RuB (ruthenium boride) in No. 109 / DFT (r2SCAN) / EFG tensor eigenvalue V<sub>zz</sub> for Ru: -3.65 ×10²¹ V/m² / η of the EFG at Ru: 0.91 / magnitude of C<sub>Q</sub>(Ru): 40.5 MHz / highest NQR transition frequency for Ru: 10.9 MHz / EFG tensor eigenvalue V<sub>zz</sub> for B: -0.33 ×10²¹ V/m² / η of the EFG at B: 0.40
AgS<sub>2</sub>O<sub>6</sub>F<sub>2</sub> in No. 2 / r²SCAN+rVV10 / T<sub>MF</sub>: 73 K / Weiss temperature θ<sub>W</sub>: -73 K / magnon bandwidth: 38 meV / maximum spin wave speed c<sub>max</sub>: 28 km/s [experiment: AgS2O6F2 (P21/c): Curie-Weiss temperature = 34.1 K]
C<sub>18</sub>H<sub>14</sub>N<sub>2</sub>O<sub>3</sub>S in No. 2 / r²SCAN+rVV10 / C–H nearest-neighbor distance: 1.08 Å / O–N nearest-neighbor distance: 1.29 Å / C–N nearest-neighbor distance: 1.34 Å / NN C–C separation: 1.36 Å / O–S nearest-neighbor distance: 1.43 Å
Cs<sub>3</sub>Cu<sub>3</sub>P<sub>2</sub> (cesium copper phosphide) in No. 166 / r²SCAN+rVV10 shifted to the HSE06 gap / long-wavelength refractive index: 2.55 / electronic dielectric constant: 6.49 / 589 nm refractive index: 3.05 / long-wavelength Δn: 0.119 / birefringence at 589 nm: 0.218 / threshold energy for direct absorption of 1 per micrometer: 2.08 eV
Rb<sub>2</sub>Ag<sub>2</sub>MgCl<sub>6</sub> (rubidium silver magnesium chloride) in No. 166 / hybrid DFT (HSE06) / theoretical direct gap E<sub>g</sub>^dir: 4.08 eV / theoretical E<sub>g</sub> (with SOC): 4.01 eV
LiAgNpBr<sub>6</sub> (lithium silver neptunium bromide) in No. 163 / r²SCAN+rVV10 / E<sub>form</sub>: -1.4 eV per atom
C14H12CuN4O4 in P21/c / r²SCAN+rVV10 / Pugh ratio (K/G): 2.19 / speed of longitudinal sound waves: 4.22 km/s / transverse speed of sound: 2.25 km/s / mean sound speed: 2.51 km/s / Debye temperature: 353 K / minimum phonon thermal conductivity: 1.1 W/m·K
CoInSb (cobalt indium antimonide) in No. 216 / DFT (r2SCAN) / reflectivity at 450 nm: 38 % / reflectivity at 550 nm: 55 % / reflectivity at 633 nm: 53 % / reflectivity at 650 nm: 51 %